Measurements on Ir (Fm-3m) find a volume of 14.15 Å³/atom (diffraction). With DFT (r2SCAN), we obtain for fcc iridium a volume of 14.2 Å³/atom. With DFT (r2SCAN), we obtain for Sc5SiS4 (I4/m, #87) a volume of 18.3 Å³/atom. Calculations on WPtP (Pnma, #62) with DFT (PBEsol) yield a volume of 14.3 Å³/atom. With DFT (r2SCAN), we obtain for Zn2In2RhVO9 (Cmcm, #63) a volume of 11.4 Å³/atom. With DFT (r2SCAN), we obtain for Sr5V3O13 (P-3, #147) a volume of 15.2 Å³/atom. With r2SCAN+U, we obtain for Ca5La3Cu8O16 (P4/mmm, #123) a volume of 12.5 Å³/atom. Calculations on CaCdF4 (I41/amd, #141) with DFT (r2SCAN) yield a volume of 13.2 Å³/atom. With DFT (r2SCAN), we obtain for RbGeF3 (R3m, #160) a volume of 19.8 Å³/atom. Calculations on Ge4SiO4Se6 (I-4) with DFT (r2SCAN) yield a volume of 28.8 Å³/atom. Calculations on ScOI (scandium oxyiodide) (I4/m, #87) with r2SCAN+rVV10 yield a volume of 22.2 Å³/atom. With DFT (r2SCAN), we obtain for KW2SbO8 (P1, #1) a volume of 15.6 Å³/atom. Calculations on wurtzite-derived Mg2SbN3 (Cmc21, #36) with rev-vdW-DF2 yield a volume of 13.7 Å³/atom. Experimentally, ZnAs (Pbca) has a volume of 19.49 Å³/atom (300 K, diffraction). With DFT (r2SCAN), we obtain for ZnAs (Pbca) a volume of 19.4 Å³/atom. With DFT (r2SCAN), we obtain for Ir3Ge (I4/mcm, #140) a volume of 14.3 Å³/atom. Calculations on Cd3Ge3Mo2O12 (Ia-3d, #230) with r2SCAN+U yield a volume of 12.2 Å³/atom. Calculations on YInTe3 (Fddd, #70) with DFT (r2SCAN) yield a volume of 35.5 Å³/atom. Calculations on Re3ON (R-3m, #166) with DFT (r2SCAN) yield a volume of 11.9 Å³/atom. Calculations on KAgAu (Pmma, #51) with r2SCAN+rVV10 yield a volume of 26.1 Å³/atom. In the lab, RbAu5 (P6/mmm) shows a volume of 21.30 Å³/atom (diffraction). Calculations on RbAu5 (P6/mmm) with DFT (r2SCAN) yield a volume of 22.0 Å³/atom. Calculations on CdMnFe4O8 (F-43m) with r2SCAN+U yield a volume of 11.5 Å³/atom. Calculations on Ca2InO(OH)3 (P-3m1) with DFT (r2SCAN) yield a volume of 12.5 Å³/atom. Calculations on HfW2O8 (P213) with r2SCAN+U yield a volume of 17.6 Å³/atom. Calculations on Rb2Ba2SbP (P-6m2, #187) with DFT (r2SCAN) yield a volume of 36.9 Å³/atom. Calculations on Cu3Hg2Ga3Sn4Se16 (P-4, #81) with DFT (r2SCAN) yield a volume of 26.4 Å³/atom. In the lab, BiScO3 (C2) shows a volume of 13.73 Å³/atom (diffraction). With hybrid DFT (HSE06), we obtain for BiScO3 (bismuth scandate) (Pna21, #33) a volume of 13.5 Å³/atom. Calculations on Cu2NiO2 (C2/c, #15) with r2SCAN+U yield a volume of 12.5 Å³/atom. With DFT (r2SCAN), we obtain for Sr2Sb2O7 (Imma) a volume of 13.6 Å³/atom. Calculations on Si3H4 (I-42d, #122) with DFT (r2SCAN) yield a volume of 15.5 Å³/atom. Calculations on Al3AsP2 (I-4m2, #119) with hybrid DFT (HSE06) yield a volume of 21.3 Å³/atom. With DFT (r2SCAN), we obtain for Na4NbO4 (I-42m) a volume of 16.4 Å³/atom. With r2SCAN+U, we obtain for RhVO4 (rhodium vanadate) (Cm, #8) (spin polarization neglected) a volume of 10.2 Å³/atom. With DFT (r2SCAN), we obtain for HgBe4I10 (C2/m, #12) a volume of 39.4 Å³/atom.